Computed values

| compound | symmetry | functional | remark | result | measured |
|---|---|---|---|---|---|
| LiRh3O6 | Cm | r²SCAN | the magnetic order is undecided | largest atomic magnetic moment 0.39 μ_B; spontaneous magnetization 0.00 T; unsigned degree of spin polarisation at EF 0.00 %; E(lowest non-FM order) − E(FM) -2 meV per magnetic atom | - |
| Fe3Au2Al2 | I4/mmm, no. 139 | r²SCAN | - | largest atomic magnetic moment 2.88 μ_B; spontaneous magnetization 0.00 T; unsigned degree of spin polarisation at EF 0.00 %; E(lowest non-FM order) − E(FM) -11 meV per magnetic atom | - |
| NaNdCoSi | P4/nmm, no. 129 | r2SCAN+rVV10 | 4f moments left out | largest atomic magnetic moment 0.68 μ_B; spontaneous magnetization 0.00 T; unsigned degree of spin polarisation at EF 0.00 %; E(lowest non-FM order) − E(FM) -17 meV per magnetic atom | - |
| Rb2Ba4Mn5TeO18 | R-3m, no. 166 | r2SCAN+U | the magnetic order is undecided | largest atomic magnetic moment 2.60 μ_B; spontaneous magnetization 0.09 T; E(lowest non-FM order) − E(FM) -70 meV per magnetic atom | - |
| Ti4NiBi2 | I4/mcm | r²SCAN | - | largest atomic magnetic moment 0.50 μ_B; spontaneous magnetization 0.00 T; unsigned degree of spin polarisation at EF 0.00 %; E(lowest non-FM order) − E(FM) -13 meV per magnetic atom | - |
| brannerite-type CoV2O6 | - | r2SCAN+U+rVV10 | - | largest atomic magnetic moment 2.56 μ_B; spontaneous magnetization 0.00 T; E(lowest non-FM order) − E(FM) -1 meV per magnetic atom | ordered moment 4.77 μB (for Co, including a large orbital part, at 4 K, by neutron diffraction, on a powder), saturation moment per atom 0.5 μB (powder, in a saturating field, 2 K, SQUID-VSM) |
| Ni7Ti9O24 | R3, no. 146 | r²SCAN | the magnetic order is undecided | largest atomic magnetic moment 1.60 μ_B; spontaneous magnetization 0.35 T; unsigned degree of spin polarisation at EF 100 %; E(lowest non-FM order) − E(FM) 1 meV per magnetic atom | - |
| VRu8Si7 | Pm-3m, no. 221 | r²SCAN | - | largest atomic magnetic moment 1.06 μ_B; spontaneous magnetization 0.00 T; unsigned degree of spin polarisation at EF 0.00 %; E(lowest non-FM order) − E(FM) -7 meV per magnetic atom | - |
| K2MnAs2O7 | P-421m | r2SCAN+U | - | largest atomic magnetic moment 4.09 μ_B; spontaneous magnetization 0.00 T; E(lowest non-FM order) − E(FM) -3 meV per magnetic atom | - |
| SrIr2O6 | P-31m, no. 162 | HSE | the magnetic order is undecided | largest atomic magnetic moment 0.80 μ_B; spontaneous magnetization 0.00 T | - |
| Fe2PtGa | F-43m | r²SCAN | - | largest atomic magnetic moment 3.03 μ_B; spontaneous magnetization 1.22 T; unsigned degree of spin polarisation at EF 30 %; E(lowest non-FM order) − E(FM) 149 meV per magnetic atom | - |
| TlInUS3 | Cmcm, no. 63 | r2SCAN+rVV10 | the magnetic order is undecided | largest atomic magnetic moment 2.03 μ_B; spontaneous magnetization 0.00 T; E(lowest non-FM order) − E(FM) -1 meV per magnetic atom | - |
| Gd2SiO5 | P21/c | r²SCAN | the magnetic order is undecided | largest atomic magnetic moment 6.87 μ_B; spontaneous magnetization 0.00 T; E(lowest non-FM order) − E(FM) -2 meV per magnetic atom | - |
| Ti2AsTe | P-6m2 | r²SCAN | the magnetic order is undecided | largest atomic magnetic moment 0.65 μ_B; spontaneous magnetization 0.00 T; unsigned degree of spin polarisation at EF 0.00 % | - |
| FePt4 | I4/m, no. 87 | r²SCAN | - | largest atomic magnetic moment 3.46 μ_B; spontaneous magnetization 0.75 T; unsigned degree of spin polarisation at EF 58 %; E(lowest non-FM order) − E(FM) 73 meV per magnetic atom | - |
| CaFe3Ti4O12 | Im-3, no. 204 | HSE | the magnetic order is undecided | largest atomic magnetic moment 3.43 μ_B; spontaneous magnetization 0.00 T; E(lowest non-FM order) − E(FM) 0.0 meV per magnetic atom | ordered moment 3.78 μB (for Fe, 1.5 K, neutron powder diffraction) |